DFT results

Ti₃Ca₄O₁₀ (space group I4/mmm, #139), at 5 GPa by HSE06 → computed band-gap energy 3.42 eV
VGaO₄ (space group Cmmm, #65) by PBEsol → computed band-gap energy 0.43 eV
TiP₂O₆F₂ (space group P3̄m1, #164) by HSE06+D3 → computed band-gap energy 4.13 eV
naphthalene (C₁₀H₈) by HSE06+D3 → computed band-gap energy 4.00 eV [measured: band gap = 5.0 eV (lower end of the quoted range of measured gaps)]